SrS2 (I4/mcm): theory against experiment

Lattice constant c: calculated: r2SCAN 7.683 Å; PBEsol 7.614 Å | measured: 7.616 Å (cell quoted from ICSD entry 642)
Lattice constant a: calculated: r2SCAN 6.128 Å; PBEsol 6.035 Å | measured: 6.095 Å (cell quoted from ICSD entry 642)